Computed values

When Cd4Zn3Se2Te5 (R3m) is calculated with PBE0, the calculated largest spacing between adjacent energy levels near the Fermi level is 1.804 eV and the calculated energy gap between occupied and unoccupied states is 1.804 eV.
We ran hybrid DFT (HSE06) on an As substitutional on C (site 2 of 2) in 4H-SiC (P63mc) (2.78% As doping) and found that its calculated largest spacing between adjacent energy levels near the Fermi level is 2.867 eV and its calculated energy gap between occupied and unoccupied states is 0.000 eV. Measurements on undoped SiC (4H, P63mc) find a band gap of 3.26 eV (300 K).
We ran CAM-B3LYP on a Mn substitutional on vanadium in NbVO5 (Pnma) (sublattice concentration 1/4) and found that its calculated largest spacing between adjacent energy levels near the Fermi level is 5.931 eV, its calculated energy gap between occupied and unoccupied states is 5.931 eV, its net magnetic moment of the simulation cell (spin only) is 2 μ_B and its highest spin moment of any atom is 1.624 μ_B.
We ran HISS on M'-type LuTaO4 and found that its calculated largest spacing between adjacent energy levels near the Fermi level is 6.523 eV and its calculated energy gap between occupied and unoccupied states is 6.523 eV.
We ran MN15 on a Sn substitutional on Sc in rhombohedral ScCuO2 (sublattice concentration 1/13) (remark: doubtful) and found that its calculated largest spacing between adjacent energy levels near the Fermi level is 2.951 eV. In the lab, undoped ScCuO2 (3-layer polytype, R-3m) shows an optical gap of 3.88 eV (powder, UV-vis absorption spectra).
When Mg3CdZn2Te6 (P1) is calculated with r2SCAN+D4, the calculated largest spacing between adjacent energy levels near the Fermi level is 1.957 eV and the calculated energy gap between occupied and unoccupied states is 1.957 eV.
When a neutral S vacancy in BiSAt (P21/m) (24-atom cell) is calculated with optB88-vdW, the calculated largest spacing between adjacent energy levels near the Fermi level is 0.861 eV and the calculated energy gap between occupied and unoccupied states is 0.861 eV.
We ran DFT (r2SCAN) on InAl2As3 (P1) and found that its calculated largest spacing between adjacent energy levels near the Fermi level is 1.485 eV and its calculated energy gap between occupied and unoccupied states is 1.485 eV.
When a N substitutional on As (site 6 of 8) in ordered Ga0.75Al0.25As (P3m1) (sublattice concentration 1/24) is calculated with LAK, the calculated largest spacing between adjacent energy levels near the Fermi level is 0.564 eV and the calculated energy gap between occupied and unoccupied states is 0.564 eV. Experimentally, Ga0.75Al0.25As (alloy, F-43m) has a band gap of 1.81 eV (film, 300 K, direct, reflectivity).
We ran DSH on an Al substitutional on Pb in PbSnS2 (P21/c) (sublattice concentration 1/8) and found that its calculated largest spacing between adjacent energy levels near the Fermi level is 0.604 eV, its calculated energy gap between occupied and unoccupied states is 0.594 eV, its net magnetic moment of the simulation cell (spin only) is 1 μ_B and its highest spin moment of any atom is 0.215 μ_B. As measured, undoped PbSnS2 (Pnma) has an optical gap of 1.05 eV.
We ran r2SCAN0 on an I substitutional on Br in BaHOBr (Pnma) (sublattice concentration 1/8) and found that its calculated largest spacing between adjacent energy levels near the Fermi level is 6.541 eV and its calculated energy gap between occupied and unoccupied states is 6.541 eV.
We ran hybrid DFT (HSE06) on Fr5CuO2Po (P4/mmm) and found that its calculated largest spacing between adjacent energy levels near the Fermi level is 1.353 eV and its calculated energy gap between occupied and unoccupied states is 1.353 eV.
When a Te substitutional on P (site 2 of 2) in Ga3PAs2 (P3m1) (25% Te doping) is calculated with DFT-PBEsol, the calculated largest spacing between adjacent energy levels near the Fermi level is 0.246 eV and the calculated energy gap between occupied and unoccupied states is 0.000 eV.
When a neutral H-site vacancy in KHClI (Pm) (32-site supercell) is calculated with CAM-B3LYP (remark: doubtful), the calculated largest spacing between adjacent energy levels near the Fermi level is 4.837 eV.
We ran DFT (LDA) on a Zn substitutional on Cu in Be2CuGaTe4 (I-42m) (sublattice concentration 1/4) and found that its calculated largest spacing between adjacent energy levels near the Fermi level is 0.686 eV and its calculated energy gap between occupied and unoccupied states is 0.000 eV.
When Bi2Ge3O9 (P63/m) is calculated with PBEsol+U, the calculated largest spacing between adjacent energy levels near the Fermi level is 3.233 eV and the calculated energy gap between occupied and unoccupied states is 3.233 eV.
When a Cd substitutional on Ga (site 3 of 7) in Ga7AlTe2Se6 (P3m1) (sublattice concentration 1/28) is calculated with DD-RSH-CAM, the calculated largest spacing between adjacent energy levels near the Fermi level is 1.014 eV, the calculated energy gap between occupied and unoccupied states is 0.382 eV and the highest spin moment of any atom is 0.114 μ_B.
We ran hybrid DFT (HSE06) on Cl substituting for F (next to 1 Ga) in MgAg2GaF7 (Imma) (1 in 28) and found that its calculated largest spacing between adjacent energy levels near the Fermi level is 3.584 eV and its calculated energy gap between occupied and unoccupied states is 3.584 eV.
When PoI4 (C2/c) is calculated with DSH, the calculated largest spacing between adjacent energy levels near the Fermi level is 2.678 eV and the calculated energy gap between occupied and unoccupied states is 2.678 eV.
We ran hybrid DFT (HSE06) on a neutral O-site vacancy (1-fold site) in RbNbAsO5Cl (P4/nmm) (36-site supercell) and found that its calculated largest spacing between adjacent energy levels near the Fermi level is 3.023 eV, its calculated energy gap between occupied and unoccupied states is 1.709 eV, its net magnetic moment of the simulation cell (spin only) is 2 μ_B and its highest spin moment of any atom is 1.142 μ_B.
When a Pb substitutional on Y (site 1 of 2) in C-type Y2O3 (sublattice concentration 1/16) is calculated with hybrid DFT (HSE06), the calculated largest spacing between adjacent energy levels near the Fermi level is 2.913 eV, the calculated energy gap between occupied and unoccupied states is 0.989 eV, the net magnetic moment of the simulation cell (spin only) is 1 μ_B and the highest spin moment of any atom is 0.222 μ_B. In experiments on undoped Y2O3 (Ia-3), the band gap is 5.6 eV (approximate).
We ran hybrid DFT (HSE06) on a Zn substitutional on In (next to 2 S and 2 Se) in AgIn5S4Se4 (P-42m) (sublattice concentration 1/10) and found that its calculated largest spacing between adjacent energy levels near the Fermi level is 0.756 eV, its calculated energy gap between occupied and unoccupied states is 0.000 eV and its highest spin moment of any atom is 0.166 μ_B.
When P substituting for S (site 3 of 8) in Mg2HgZn5S8 (P3m1) (1 in 24) is calculated with B1WC (remark: doubtful: the run may have ended in a false, metastable or unconverged electronic or spin state), the calculated largest spacing between adjacent energy levels near the Fermi level is 1.746 eV, the net magnetic moment of the simulation cell (spin only) is 0.150 μ_B and the highest spin moment of any atom is 0.000 μ_B.
When Cu substituting for Si in Lu2SiO5 (P21/c) (1 in 4) is calculated with DFT-PBEsol, the calculated largest spacing between adjacent energy levels near the Fermi level is 3.263 eV and the calculated energy gap between occupied and unoccupied states is 0.085 eV. Measurements on undoped Lu2SiO5 (C2/c) find an optical gap of 6.6 eV (8 K).